DFT results

crystal, space group, system, theory, remark, result, experiment
SrAl2TiO6, R32, at 1.5 GPa, vdW-DF, -, average volume per atom 10.6 Å³ per atom, -
SnSi2C3, Cmc21, -, DFT (PBE), -, calculated direct band gap 2.592 eV, -
CuGeP2, I-42d, cell parameters taken from CuSnP2, DFT (PBE), -, DOS within ~0.2 eV of E_F 0.586 states/eV per atom, -
VTaC2, P-6m2, -, r2SCAN meta-GGA, -, E_form -0.48 eV atom⁻¹, -
VIr2NbO8, Pm, -, PET-OMat-S (machine-learned potential), -, wavenumber of the lowest-lying optical phonon at the Brillouin zone centre (negative if imaginary) -84.49 cm-1, -
LuH2Cl, P6/mmm, -, DFT (PBE), without LO-TO splitting, highest phonon wavenumber at q = 0 (without LO–TO splitting) 1381 cm-1, -
K2AgVSe4, Fddd, under biaxial strain of -3% in the (001) plane, DFT (PBEsol), -, length of lattice vector a 5.700 Å; b lattice parameter 12.79 Å; lattice parameter c 23.40 Å; crystallographic density D_x 4.306 g cm⁻³; average nearest-neighbour interatomic distance 2.562 Å; shortest bond length from V to its first coordination sphere 2.302 Å, "K2AgVSe4 (Fddd): a = 5.972, b = 13.302, c = 23.099 Å (diffraction, on the paper's own axes)"
Cd2SeTe, R3m, -, DFT (PBEsol), -, relative energy vs. the R-3m polymorph -103.6 meV/atom, -
cubic barium titanate, -, under biaxial strain of -2% in the (001) plane, DFT (PBE), -, ΔE vs. the undeformed cell 11.10 meV/atom; mean in-plane stress σ_∥ (positive = tensile) -6.840 GPa, -
ZrSe2, Pca21, -, DFT (PBE), -, average electron effective mass 1.20 m₀, -
SiSn, P-3m1, -, DFT (PBEsol), -, E_form 0.23 eV atom⁻¹, -
TiGa3N4, Pm-3m, -, DFT (PBEsol), -, DOS within ~0.2 eV of E_F 0.266 states/eV per atom, -
YInN2, P4/mmm, on the lattice of YScN2, DFT (PBEsol), -, average nearest-neighbour interatomic distance 2.336 Å; mean bond length between the In site and its 6 nearest neighbours 2.341 Å, -
Li2PbGeSe4, I-4, -, DFT (PBEsol), -, average volume per atom 27.3 Å³ per atom, -
TiSi2C3, P3m1, at 20 GPa, DFT (PBEsol), -, calculated bandgap 0.00 eV, -
SrMnO3, P63/mmc, spins ferromagnetic, PBE+U, -, calculated bandgap 1.59 eV, "SrMnO3 (4H hexagonal perovskite, P63/mmc): band gap = 2.5 eV (film, UV-Vis transmission)"
Hf3TiO8, I-42m, cell parameters taken from Hf3ZrO8, DFT (PBE), without LO-TO splitting, highest phonon wavenumber at q = 0 (without LO–TO splitting) 710 cm-1, -
Ag4CuNiSn2, Pm, -, DFT (PBEsol), -, DOS within ~0.2 eV of E_F 0.362 states/eV per atom, -
Pt2MnSe3, P-3m1, -, DFT-LDA, -, calculated bandgap 0.00 eV, -
TiGeO4, F-43m, at 6 GPa, BLYP, -, wavenumber of the lowest-lying optical phonon at the Brillouin zone centre (negative if imaginary) -158.9 cm-1, -
molybdenum disulfide, -, sheet, DFT-LDA, -, average electron effective mass 0.45 m₀, -
MnFePd3Ni3, Pmm2, -, DFT (PBEsol), -, length of lattice vector a 3.697 Å; b lattice parameter 3.725 Å; lattice parameter c 7.279 Å; crystallographic density D_x 10.04 g cm⁻³; average nearest-neighbour interatomic distance 2.564 Å; shortest bond length from Pd to its first coordination sphere 2.545 Å, -
HgAsSe2, R-3m, -, PET-OMat-S (machine-learned potential), -, bulk modulus B 52 GPa, -
MoWS4, P-6m2, under biaxial strain of -2% in the (0001) plane, DFT-LDA, -, ΔE vs. the undeformed cell 14.13 meV/atom; mean in-plane stress σ_∥ (positive = tensile) -6.614 GPa, -
Ti2W2IrCu3, I4mm, -, DFT (PBE), -, calculated bandgap 0.00 eV, -
hexagonal boron nitride, -, at 4.5 GPa, DFT-LDA, -, calculated direct band gap 2.979 eV, "BN (hexagonal (layered), P63/mmc): smallest direct gap = 6.42 eV (film, 300 K, photocurrent excitation spectroscopy)"
BiSbS3, Cm, -, PBE+D3(BJ), -, average electron effective mass 0.21 m₀, -
KNa2SbI6, P4/m, -, DFT (PBE), doubtful: the gap is so narrow that the bands may be inverted, harmonic mean of the directional hole effective masses 0.849 m₀, -
ScB3N4, Amm2, -, rVV10, -, average volume per atom 10.1 Å³ per atom, -
rhombohedral lanthanum manganite, -, -, DFT (PBE), -, average volume per atom 12.2 Å³ per atom, volume = 11.80 Å³/atom (diffraction)
Fe3Al, Fm-3m, -, DFT-LDA, -, net magnetic moment μ 1.48 μB/atom, saturation moment per atom = 1.3 μB
VTiCN, P4/mmm, -, PET-OMAD-S (machine-learned potential), -, bulk modulus B 272 GPa, -